Calculated properties

crystal  space group  case  theory  remark  result  measured
Be2SiON2  I-4m2, #119  temperature: 300, grain: 20  r2SCAN  -  r2SCAN Boltzmann-transport lattice thermal conductivity κ_l along the best-conducting direction at 300 K 262.26 W/(m K); κ_L (avg., isotopically pure, 300 K, r2SCAN-BTE) 222.13 W/(m K); τ_4ph⁻¹/τ_tot⁻¹ for heat-carrying modes (r2SCAN-BTE, T = 300 K) 3.4 %; phonon mean free path at 50% cumulative lattice thermal conductivity at 300 K (BTE, r2SCAN) 99.1 nm; κ_ph,a (300 K, r2SCAN BTE) 262.26 W/(m K); lattice contribution to the thermal conductivity along b at 300 K (Boltzmann transport, r2SCAN meta-GGA) 262.26 W/(m K)  -
PdPtS2  P42/m, #84  temperature: 300  r2SCAN  -  r2SCAN Boltzmann-transport lattice thermal conductivity κ_l along the best-conducting direction at 300 K 24.05 W/(m K); κ_L (avg., isotopically pure, 300 K, r2SCAN-BTE) 25.48 W/(m K); four-phonon contribution to the total scattering rate of heat-carrying phonons at 300 K (r2SCAN) 12 %; phonon mean free path at 50% cumulative lattice thermal conductivity at 300 K (BTE, r2SCAN) 158.7 nm; κ_ph,a (300 K, r2SCAN BTE) 23.04 W/(m K); lattice contribution to the thermal conductivity along b at 300 K (Boltzmann transport, r2SCAN meta-GGA) 23.04 W/(m K)  -
BaGeSi  P21/m, #11  -  r2SCAN  -  r2SCAN Boltzmann-transport lattice thermal conductivity κ_l along the best-conducting direction at 300 K 1.27 W/(m K)  -
MgBeS2  I-42d  temperature: 300, grain: 20  r2SCAN+rVV10  -  r2SCAN Boltzmann-transport lattice thermal conductivity κ_l along the best-conducting direction at 300 K 25.49 W/(m K); κ_L (avg., isotopically pure, 300 K, r2SCAN-BTE) 24.96 W/(m K); τ_4ph⁻¹/τ_tot⁻¹ for heat-carrying modes (r2SCAN-BTE, T = 300 K) 5.8 %; phonon mean free path at 50% cumulative lattice thermal conductivity at 300 K (BTE, r2SCAN) 94.3 nm; κ_ph,a (300 K, r2SCAN BTE) 25.49 W/(m K); lattice contribution to the thermal conductivity along b at 300 K (Boltzmann transport, r2SCAN meta-GGA) 25.49 W/(m K)  -
InAsSe  Pnma, #62  -  r2SCAN+rVV10  -  r2SCAN Boltzmann-transport lattice thermal conductivity κ_l along the best-conducting direction at 300 K 10.87 W/(m K)  -
CdTe (cadmium telluride)  P6422, #181  -  r2SCAN+rVV10  -  r2SCAN Boltzmann-transport lattice thermal conductivity κ_l along the best-conducting direction at 300 K 1.38 W/(m K)  -
GaAl3O6  Pna21  -  r2SCAN  -  r2SCAN Boltzmann-transport lattice thermal conductivity κ_l along the best-conducting direction at 300 K 7.61 W/(m K)  -
OsSi2S2  P21/c  temperature: 300  r2SCAN  -  r2SCAN Boltzmann-transport lattice thermal conductivity κ_l along the best-conducting direction at 300 K 29.10 W/(m K); κ_L (avg., isotopically pure, 300 K, r2SCAN-BTE) 26.81 W/(m K); τ_4ph⁻¹/τ_tot⁻¹ for heat-carrying modes (r2SCAN-BTE, T = 300 K) 2.0 %; phonon mean free path at 50% cumulative lattice thermal conductivity at 300 K (BTE, r2SCAN) 195.1 nm; κ_ph,a (300 K, r2SCAN BTE) 27.20 W/(m K); lattice contribution to the thermal conductivity along b at 300 K (Boltzmann transport, r2SCAN meta-GGA) 29.10 W/(m K)  -
cubic pyrochlore yttrium pyrogermanate  -  temperature: 300  r2SCAN  -  r2SCAN Boltzmann-transport lattice thermal conductivity κ_l along the best-conducting direction at 300 K 7.79 W/(m K); κ_L (avg., isotopically pure, 300 K, r2SCAN-BTE) 7.83 W/(m K); τ_4ph⁻¹/τ_tot⁻¹ for heat-carrying modes (r2SCAN-BTE, T = 300 K) 6.6 %; phonon mean free path at 50% cumulative lattice thermal conductivity at 300 K (BTE, r2SCAN) 57.8 nm; κ_ph,a (300 K, r2SCAN BTE) 7.79 W/(m K); lattice contribution to the thermal conductivity along b at 300 K (Boltzmann transport, r2SCAN meta-GGA) 7.79 W/(m K)  -
GaAl4As5  P3m1, #156  temperature: 300, grain: 1000  r2SCAN+rVV10  -  r2SCAN Boltzmann-transport lattice thermal conductivity κ_l along the best-conducting direction at 300 K 53.78 W/(m K); κ_L (avg., isotopically pure, 300 K, r2SCAN-BTE) 45.96 W/(m K); τ_4ph⁻¹/τ_tot⁻¹ for heat-carrying modes (r2SCAN-BTE, T = 300 K) 12.5 %; phonon mean free path at 50% cumulative lattice thermal conductivity at 300 K (BTE, r2SCAN) 193.6 nm; κ_ph,a (300 K, r2SCAN BTE) 53.78 W/(m K); lattice contribution to the thermal conductivity along b at 300 K (Boltzmann transport, r2SCAN meta-GGA) 53.78 W/(m K)  -
InGa2N3  Cmc21  temperature: 300  r2SCAN+rVV10  -  r2SCAN Boltzmann-transport lattice thermal conductivity κ_l along the best-conducting direction at 300 K 95.82 W/(m K); κ_L (avg., isotopically pure, 300 K, r2SCAN-BTE) 82.93 W/(m K); τ_4ph⁻¹/τ_tot⁻¹ for heat-carrying modes (r2SCAN-BTE, T = 300 K) 4.5 %; phonon mean free path at 50% cumulative lattice thermal conductivity at 300 K (BTE, r2SCAN) 270.5 nm; κ_ph,a (300 K, r2SCAN BTE) 95.82 W/(m K); lattice contribution to the thermal conductivity along b at 300 K (Boltzmann transport, r2SCAN meta-GGA) 55.09 W/(m K)  -
Cu3VSeS3  R3m  temperature: 300, grain: 50  r2SCAN+rVV10  -  r2SCAN Boltzmann-transport lattice thermal conductivity κ_l along the best-conducting direction at 300 K 11.58 W/(m K); κ_L (avg., isotopically pure, 300 K, r2SCAN-BTE) 11.00 W/(m K); τ_4ph⁻¹/τ_tot⁻¹ for heat-carrying modes (r2SCAN-BTE, T = 300 K) 14.4 %; phonon mean free path at 50% cumulative lattice thermal conductivity at 300 K (BTE, r2SCAN) 145.3 nm; κ_ph,a (300 K, r2SCAN BTE) 10.33 W/(m K); lattice contribution to the thermal conductivity along b at 300 K (Boltzmann transport, r2SCAN meta-GGA) 10.33 W/(m K)  -
Tl2Ca2Pb2Mg3Ge4S16  I-42d, #122  -  r2SCAN  -  r2SCAN Boltzmann-transport lattice thermal conductivity κ_l along the best-conducting direction at 300 K 0.51 W/(m K)  -
Na3CaCrRe3B8P16  R3m  temperature: 300  r2SCAN  -  r2SCAN Boltzmann-transport lattice thermal conductivity κ_l along the best-conducting direction at 300 K 21.74 W/(m K); κ_L (avg., isotopically pure, 300 K, r2SCAN-BTE) 16.17 W/(m K); τ_4ph⁻¹/τ_tot⁻¹ for heat-carrying modes (r2SCAN-BTE, T = 300 K) 4.5 %; phonon mean free path at 50% cumulative lattice thermal conductivity at 300 K (BTE, r2SCAN) 97.4 nm; κ_ph,a (300 K, r2SCAN BTE) 21.74 W/(m K); lattice contribution to the thermal conductivity along b at 300 K (Boltzmann transport, r2SCAN meta-GGA) 21.74 W/(m K)  -
MgAlRhO4  Imma, #74  temperature: 300, grain: 20  r2SCAN  -  r2SCAN Boltzmann-transport lattice thermal conductivity κ_l along the best-conducting direction at 300 K 52.67 W/(m K); κ_L (avg., isotopically pure, 300 K, r2SCAN-BTE) 46.54 W/(m K); τ_4ph⁻¹/τ_tot⁻¹ for heat-carrying modes (r2SCAN-BTE, T = 300 K) 2.4 %; phonon mean free path at 50% cumulative lattice thermal conductivity at 300 K (BTE, r2SCAN) 158.6 nm; κ_ph,a (300 K, r2SCAN BTE) 40.16 W/(m K); lattice contribution to the thermal conductivity along b at 300 K (Boltzmann transport, r2SCAN meta-GGA) 52.67 W/(m K)  -
GeSi5  P-3m1, #164  -  r2SCAN+rVV10  -  r2SCAN Boltzmann-transport lattice thermal conductivity κ_l along the best-conducting direction at 300 K 84.00 W/(m K)  -
Cs2TlCuVTe4  P212121  temperature: 300  r2SCAN  without scattering by spins  r2SCAN Boltzmann-transport lattice thermal conductivity κ_l along the best-conducting direction at 300 K 0.35 W/(m K); κ_L (avg., isotopically pure, 300 K, r2SCAN-BTE) 0.25 W/(m K); κ_ph,a (300 K, r2SCAN BTE) 0.19 W/(m K); lattice contribution to the thermal conductivity along b at 300 K (Boltzmann transport, r2SCAN meta-GGA) 0.35 W/(m K); r2SCAN BTE lattice thermal conductivity along c at 300 K 0.21 W/(m K)  -
CsMg3GeBi  P4/nmm  temperature: 300  r2SCAN  -  r2SCAN Boltzmann-transport lattice thermal conductivity κ_l along the best-conducting direction at 300 K 3.27 W/(m K); κ_L (avg., isotopically pure, 300 K, r2SCAN-BTE) 2.47 W/(m K); τ_4ph⁻¹/τ_tot⁻¹ for heat-carrying modes (r2SCAN-BTE, T = 300 K) 10.1 %; phonon mean free path at 50% cumulative lattice thermal conductivity at 300 K (BTE, r2SCAN) 14.9 nm; κ_ph,a (300 K, r2SCAN BTE) 3.27 W/(m K); lattice contribution to the thermal conductivity along b at 300 K (Boltzmann transport, r2SCAN meta-GGA) 3.27 W/(m K)  -
K2ZnGeS4  I-42m, #121  temperature: 300  r2SCAN  -  r2SCAN Boltzmann-transport lattice thermal conductivity κ_l along the best-conducting direction at 300 K 4.76 W/(m K); κ_L (avg., isotopically pure, 300 K, r2SCAN-BTE) 2.59 W/(m K); τ_4ph⁻¹/τ_tot⁻¹ for heat-carrying modes (r2SCAN-BTE, T = 300 K) 14.0 %; phonon mean free path at 50% cumulative lattice thermal conductivity at 300 K (BTE, r2SCAN) 12.7 nm; κ_ph,a (300 K, r2SCAN BTE) 1.45 W/(m K); lattice contribution to the thermal conductivity along b at 300 K (Boltzmann transport, r2SCAN meta-GGA) 1.45 W/(m K)  -
PbSnGe2Te4  R3m, #160  temperature: 300  r2SCAN+rVV10  -  r2SCAN Boltzmann-transport lattice thermal conductivity κ_l along the best-conducting direction at 300 K 1.16 W/(m K); κ_L (avg., isotopically pure, 300 K, r2SCAN-BTE) 1.04 W/(m K); τ_4ph⁻¹/τ_tot⁻¹ for heat-carrying modes (r2SCAN-BTE, T = 300 K) 16.1 %; phonon mean free path at 50% cumulative lattice thermal conductivity at 300 K (BTE, r2SCAN) 4.8 nm; κ_ph,a (300 K, r2SCAN BTE) 1.16 W/(m K); lattice contribution to the thermal conductivity along b at 300 K (Boltzmann transport, r2SCAN meta-GGA) 1.16 W/(m K)  -
ZnAs2 (zinc diarsenide)  P21/c, #14  temperature: 300  r2SCAN  -  r2SCAN Boltzmann-transport lattice thermal conductivity κ_l along the best-conducting direction at 300 K 12.39 W/(m K); κ_L (avg., isotopically pure, 300 K, r2SCAN-BTE) 10.51 W/(m K); τ_4ph⁻¹/τ_tot⁻¹ for heat-carrying modes (r2SCAN-BTE, T = 300 K) 7.3 %; phonon mean free path at 50% cumulative lattice thermal conductivity at 300 K (BTE, r2SCAN) 198.3 nm; κ_ph,a (300 K, r2SCAN BTE) 9.68 W/(m K); lattice contribution to the thermal conductivity along b at 300 K (Boltzmann transport, r2SCAN meta-GGA) 9.20 W/(m K)  -
η-aluminum fluoride  -  temperature: 300, grain: 1  r2SCAN  -  r2SCAN Boltzmann-transport lattice thermal conductivity κ_l along the best-conducting direction at 300 K 13.92 W/(m K); κ_L (avg., isotopically pure, 300 K, r2SCAN-BTE) 13.92 W/(m K); τ_4ph⁻¹/τ_tot⁻¹ for heat-carrying modes (r2SCAN-BTE, T = 300 K) 4.3 %; phonon mean free path at 50% cumulative lattice thermal conductivity at 300 K (BTE, r2SCAN) 53.3 nm; κ_ph,a (300 K, r2SCAN BTE) 13.92 W/(m K); lattice contribution to the thermal conductivity along b at 300 K (Boltzmann transport, r2SCAN meta-GGA) 13.92 W/(m K)  AlF3 (phase not stated): thermal conductivity = 0.31 W/(m K) (cross-plane, 0.194-0.544 um film on sapphire)
Ge2SiO6  P42/mnm, #136  temperature: 300  r2SCAN  -  r2SCAN Boltzmann-transport lattice thermal conductivity κ_l along the best-conducting direction at 300 K 42.40 W/(m K); κ_L (avg., isotopically pure, 300 K, r2SCAN-BTE) 38.09 W/(m K); τ_4ph⁻¹/τ_tot⁻¹ for heat-carrying modes (r2SCAN-BTE, T = 300 K) 2.0 %; phonon mean free path at 50% cumulative lattice thermal conductivity at 300 K (BTE, r2SCAN) 90.1 nm; κ_ph,a (300 K, r2SCAN BTE) 33.35 W/(m K); lattice contribution to the thermal conductivity along b at 300 K (Boltzmann transport, r2SCAN meta-GGA) 33.35 W/(m K)  -
BeGeP2  I-42d, #122  -  r2SCAN  -  r2SCAN Boltzmann-transport lattice thermal conductivity κ_l along the best-conducting direction at 300 K 69.90 W/(m K)  -
cadmium germanium phosphide chalcopyrite  -  temperature: 300  r2SCAN  -  r2SCAN Boltzmann-transport lattice thermal conductivity κ_l along the best-conducting direction at 300 K 14.03 W/(m K); κ_L (avg., isotopically pure, 300 K, r2SCAN-BTE) 14.51 W/(m K); τ_4ph⁻¹/τ_tot⁻¹ for heat-carrying modes (r2SCAN-BTE, T = 300 K) 11.6 %; phonon mean free path at 50% cumulative lattice thermal conductivity at 300 K (BTE, r2SCAN) 337.9 nm; κ_ph,a (300 K, r2SCAN BTE) 14.02 W/(m K); lattice contribution to the thermal conductivity along b at 300 K (Boltzmann transport, r2SCAN meta-GGA) 14.02 W/(m K)  thermal conductivity = 11 W/(m K) (298 K)
ZnBeSe2  I-42d  temperature: 300  r2SCAN+rVV10  -  r2SCAN Boltzmann-transport lattice thermal conductivity κ_l along the best-conducting direction at 300 K 18.74 W/(m K); κ_L (avg., isotopically pure, 300 K, r2SCAN-BTE) 19.94 W/(m K); τ_4ph⁻¹/τ_tot⁻¹ for heat-carrying modes (r2SCAN-BTE, T = 300 K) 8.5 %; phonon mean free path at 50% cumulative lattice thermal conductivity at 300 K (BTE, r2SCAN) 176.9 nm; κ_ph,a (300 K, r2SCAN BTE) 18.74 W/(m K); lattice contribution to the thermal conductivity along b at 300 K (Boltzmann transport, r2SCAN meta-GGA) 18.74 W/(m K)  -
Sn2As3P  Pbam, #55  -  r2SCAN+rVV10  -  r2SCAN Boltzmann-transport lattice thermal conductivity κ_l along the best-conducting direction at 300 K 17.94 W/(m K)  -
LiAlW2Si3N8  Cm, #8  temperature: 300  r2SCAN  -  r2SCAN Boltzmann-transport lattice thermal conductivity κ_l along the best-conducting direction at 300 K 151.37 W/(m K); κ_L (avg., isotopically pure, 300 K, r2SCAN-BTE) 105.13 W/(m K); τ_4ph⁻¹/τ_tot⁻¹ for heat-carrying modes (r2SCAN-BTE, T = 300 K) 2.6 %; phonon mean free path at 50% cumulative lattice thermal conductivity at 300 K (BTE, r2SCAN) 220.9 nm; κ_ph,a (300 K, r2SCAN BTE) 9.36 W/(m K); lattice contribution to the thermal conductivity along b at 300 K (Boltzmann transport, r2SCAN meta-GGA) 151.37 W/(m K)  -
In4Te2S  P2/m, #10  -  r2SCAN+rVV10  -  r2SCAN Boltzmann-transport lattice thermal conductivity κ_l along the best-conducting direction at 300 K 0.57 W/(m K)  -
AlTaO4  I41md  temperature: 300  r2SCAN  -  r2SCAN Boltzmann-transport lattice thermal conductivity κ_l along the best-conducting direction at 300 K 10.96 W/(m K); κ_L (avg., isotopically pure, 300 K, r2SCAN-BTE) 10.87 W/(m K); τ_4ph⁻¹/τ_tot⁻¹ for heat-carrying modes (r2SCAN-BTE, T = 300 K) 4.6 %; phonon mean free path at 50% cumulative lattice thermal conductivity at 300 K (BTE, r2SCAN) 39.7 nm; κ_ph,a (300 K, r2SCAN BTE) 10.96 W/(m K); lattice contribution to the thermal conductivity along b at 300 K (Boltzmann transport, r2SCAN meta-GGA) 10.96 W/(m K)  AlTaO4 (C2/m): thermal conductivity = 3.9 W/(m K) (polycrystal, 94.5% dense, 298 K, laser flash with DSC heat capacity)
SrPt2As2  P21/c, #14  temperature: 300  r2SCAN  -  r2SCAN Boltzmann-transport lattice thermal conductivity κ_l along the best-conducting direction at 300 K 7.71 W/(m K); κ_L (avg., isotopically pure, 300 K, r2SCAN-BTE) 6.65 W/(m K); τ_4ph⁻¹/τ_tot⁻¹ for heat-carrying modes (r2SCAN-BTE, T = 300 K) 5.2 %; phonon mean free path at 50% cumulative lattice thermal conductivity at 300 K (BTE, r2SCAN) 30.9 nm; κ_ph,a (300 K, r2SCAN BTE) 6.63 W/(m K); lattice contribution to the thermal conductivity along b at 300 K (Boltzmann transport, r2SCAN meta-GGA) 6.76 W/(m K)  -
KHg2AlTe4  P3121, #152  temperature: 300  r2SCAN  -  r2SCAN Boltzmann-transport lattice thermal conductivity κ_l along the best-conducting direction at 300 K 0.32 W/(m K); κ_L (avg., isotopically pure, 300 K, r2SCAN-BTE) 0.27 W/(m K); τ_4ph⁻¹/τ_tot⁻¹ for heat-carrying modes (r2SCAN-BTE, T = 300 K) 18.0 %; phonon mean free path at 50% cumulative lattice thermal conductivity at 300 K (BTE, r2SCAN) 14.9 nm; κ_ph,a (300 K, r2SCAN BTE) 0.32 W/(m K); lattice contribution to the thermal conductivity along b at 300 K (Boltzmann transport, r2SCAN meta-GGA) 0.32 W/(m K)  -